Simulation summary

calcite-type FeBO3 in R-3c by PBE0 (remark: the highest of several in any direction) => Γ-point LO phonon wavenumber 1396 cm^-1
Ge2Hf3 in P4/mbm by r2SCAN meta-GGA => cohesive energy E_coh 6.13 eV atom⁻¹
spodumene (AlLiO6Si2) by r2SCAN meta-GGA => elastic tensor component C44 105 GPa, elastic tensor component C66 85.4 GPa
chalcopyrite copper aluminum diselenide, at the r2SCAN geometry by HISS => theoretical smallest direct band-gap energy Eg,dir 2.83 eV [observed: band gap 2.7 eV (chalcopyrite, 298 K)]
fluorite cerium dioxide by vdW-DF-cx => effective isotropic shear modulus μ 77.9 GPa, isotropic Young's modulus 205 GPa, ν_iso 0.317, elastic tensor component C11 348 GPa, elastic tensor component C12 107 GPa, elastic tensor component C13 107 GPa [observed: shear modulus 82.7 GPa (cubic fluorite, ceramic, ultrasonic shear sound speed and XRD density), Young's modulus 249 GPa (fluorite, polycrystal, 298 K), Poisson's ratio 0.3 (fluorite, 298 K), C11 403 GPa (Brillouin scattering), C12 105 GPa (fluorite, single crystal, 298 K)]
indium nitride by vdW-DF2 => average volume per atom 17 Å³ per atom [observed: volume 15.39 Å³/atom (diffraction)]
chalcopyrite AGSe by PBE0 => elastic tensor component C33 67.1 GPa, elastic tensor component C44 25.1 GPa, elastic tensor component C66 28.2 GPa [observed: C33 70.7 GPa (inelastic neutron scattering), C44 21.2 GPa (inelastic neutron scattering), C66 24.7 GPa (inelastic neutron scattering)]
indium hydroxide in R-3, at the r2SCAN geometry by B3LYP => theoretical electronic band gap 4.9 eV [observed: In(OH)3 (Im-3): band gap 5.15 eV]
ClNbO8Pb2Se2 in P21 by DFT-LDA => unit-cell edge length a 8.310 Å, lattice parameter b 5.345 Å, c lattice constant 10.514 Å, beta 111.27 °
antimony telluroiodide in C2/m by PBE+D3 => unit-cell edge length a 13.631 Å, lattice parameter b 4.212 Å, c lattice constant 9.142 Å, beta 128.44 ° [observed: a = 13.698, b = 4.229, c = 9.191 Å (monoclinic, single crystal, single-crystal XRD, on the paper's own axes)]
CdI2-type GeI2 in P-3m1 by r2SCAN-L => average volume per atom 38 Å³ per atom [observed: GeI2 (P-6m2): volume 32.94 Å³/atom (diffraction)]
KBOC in R3m by BLYP => E_f -2.5 eV atom⁻¹
CInZr2 MAX phase by vdW-DF-cx => K0 127 GPa [observed: bulk modulus 127 GPa (211 MAX phase, hexagonal, powder, high-pressure XRD in DAC)]
B33 HfPt in Cmcm by revPBE+D3 => E_f -1.1 eV atom⁻¹ [observed: formation enthalpy -226 kJ/mol (experimental value quoted from Gachon et al.)]
B1 chromium nitride by rVV10 => E_f -0.5 eV atom⁻¹ [observed: formation enthalpy -124 kJ/mol (cubic)]
BiSeI in Pnma by vdW-DF-cx => average volume per atom 32 Å³ per atom [observed: volume 32.34 Å³/atom (293 K, diffraction)]
delafossite CoPdO2 in R-3m by r2SCAN meta-GGA => cohesive energy E_coh 4.70 eV atom⁻¹
orthorhombic palladium diselenide by r2SCAN+D4 => theoretical smallest direct band-gap energy Eg,dir 0.79 eV
pyrite-type silicon diarsenide by vdW-DF2 => average volume per atom 22 Å³ per atom [observed: volume 18.21 Å³/atom (diffraction)]
NaS2Yb in R-3m by AM05 => spin moment at the Yb site 0.49 μ_B
GdS3Sc in Pnma by revPBE => spin moment at the Gd site 6.90 μ_B
C14 Mn2Ta by OFR2 => spin moment at the Ta site 0.05 μ_B, spin moment at the Mn site 1.19 μ_B
cotunnite-type calcium hydride in Pnma by OFR2 => unit-cell edge length a 5.834 Å, lattice parameter b 3.527 Å, c lattice constant 6.704 Å [observed: a = 5.995, b = 3.598, c = 6.806 Å (293 K, diffraction, on the paper's own axes)]
cubic trivanadium silicide by optB86b-vdW => K0 204 GPa [observed: bulk modulus 176 GPa (300 K)]
LiMgO4V in Cmcm by r2SCANh => static relative permittivity 9 [observed: static permittivity 9.1 (microwave dielectric measurement)]
half-Heusler PtSnTi in F-43m by rev-vdW-DF2 => theoretical smallest direct band-gap energy Eg,dir 1.48 eV
ThCr2Si2-type As2BaPd2 in I4/mmm by rev-vdW-DF2 => average volume per atom 21 Å³ per atom
Au2Ho in I4/mmm by vdW-DF3-opt2 => E_f -0.9 eV atom⁻¹
L12-ordered IrMn3 by vdW-DF-cx => average volume per atom 12 Å³ per atom
xenotime YPO4 in I41/amd by rev-vdW-DF2 => unit-cell edge length a 6.911 Å, c lattice constant 6.047 Å [observed: a = 6.89, c = 6.04 Å (xenotime)]
Zr3Al in Pm-3m by HSE06 hybrid DFT => spin moment at the Zr site 0.00 μ_B
ferruccite (NaBF4) in Cmcm by PET-OMATPES (a learned potential that was trained on r2SCAN), at its own relaxed structure and not DFT's => E_f -3.2 eV atom⁻¹ [observed: formation enthalpy -1774 kJ/mol (single crystal, 298 K)]